Calculated properties

Crystal & Symmetry & System & Functional & Volume [Å³/atom] & measured \\
\hline
SrAs & P-6m2 & - & GGA-PBEsol & 29.8 & - \\
TlBiS$_{2}$ & R3m & - & optB86b-vdW & 27.2 & TlBiS2 (R-3m): volume 26.59 Å³/atom (295 K, diffraction) \\
AcP & Fm-3m & - & r2SCAN+rVV10 & 31.1 & - \\
BiAuO$_{2}$ & C2/c & - & r2SCAN+D4 & 18.6 & - \\
Na$_{3}$Tl$_{2}$Te & P-3m1 & - & GGA-PBE & 30.4 & - \\
Fe$_{2}$Ge & Pbcm & - & r2SCAN meta-GGA & 12.7 & - \\
KPb$_{2}$Se$_{2}$Br & I4/mmm & - & optB86b-vdW & 31.2 & - \\
γ-Be$_{2}$(BO$_{3}$)F & - & - & r2SCAN+rVV10 & 10.1 & Be2(BO3)F (C2/c): volume 10.13 Å³/atom (diffraction) \\
Rb$_{2}$Al$_{2}$Sb$_{2}$O$_{7}$ & P-3m1 & - & HSE06 hybrid DFT & 18.4 & - \\
Rb$_{2}$PtH$_{2}$I$_{2}$ & Pmm2 & - & r2SCAN+rVV10 & 31.3 & - \\
PtRhSBr$_{5}$ & P-1 & - & r2SCAN+rVV10 & 25.1 & - \\
Na$_{2}$Ra & P6$_{3}$/mmc & - & r2SCAN meta-GGA & 49.8 & - \\
PdBe$_{2}$B & P-3m1 & - & r2SCAN meta-GGA & 10.0 & - \\
cubic PrAlO$_{3}$ & - & - & r2SCAN meta-GGA & 10.6 & PrAlO3 (R-3c): volume 10.78 Å³/atom (diffraction) \\
LiSrFe$_{4}$P$_{4}$ & P4/mmm & - & GGA-PBEsol & 14.1 & - \\
Na2Pd(CN)4 & P-1 & - & r2SCAN meta-GGA & 17.1 & - \\
CaCu & Cmcm & - & r2SCAN meta-GGA & 23.6 & - \\
Cd(OH)$_{2}$ & Cmc2$_{1}$ & - & r2SCAN+D4 & 9.6 & Cd(OH)2 (Cm): volume 9.85 Å³/atom (diffraction) \\
Ra$_{2}$Pd$_{2}$Cd & Immm & - & r2SCAN meta-GGA & 30.1 & - \\
PbO & P4/nmm & - & r2SCAN meta-GGA & 21.3 & volume 19.64 Å³/atom (diffraction) \\
LiBa$_{2}$SbTe & P-6m2 & - & r2SCAN+rVV10 & 36.5 & - \\
Hg2GeF6 & R3m & - & r2SCAN meta-GGA & 19.8 & - \\
OsBe$_{2}$ & I4/mmm & - & r2SCAN meta-GGA & 10.2 & - \\
Rh$_{3}$Te$_{4}$ & C2/m & - & r2SCAN+rVV10 & 21.9 & - \\
Ac$_{3}$GaO$_{6}$ & P2$_{1}$/c & - & r2SCAN meta-GGA & 15.8 & - \\
CaEr$_{2}$Hg$_{6}$ & P6/mmm & - & r2SCAN meta-GGA & 23.6 & - \\
Sr$_{2}$AlSn$_{5}$ & P4/mmm & - & r2SCAN meta-GGA & 27.5 & - \\
SiAsH & P3m1 & - & r2SCAN+rVV10 & 19.3 & - \\
Ag$_{3}$Ir(CN)$_{6}$ & Cm & NSP calculation & r2SCAN meta-GGA & 21.2 & - \\
Sc$_{2}$Cr$_{3}$Si$_{4}$ & Pnma & - & r2SCAN meta-GGA & 14.6 & - \\
tetragonal As2 Cs1 Zn2 & I4/mmm, #139 & - & GGA-PBEsol & 24.6 & - \\
ZrSn2F8 & C2 & - & rev-vdW-DF2 & 16.9 & - \\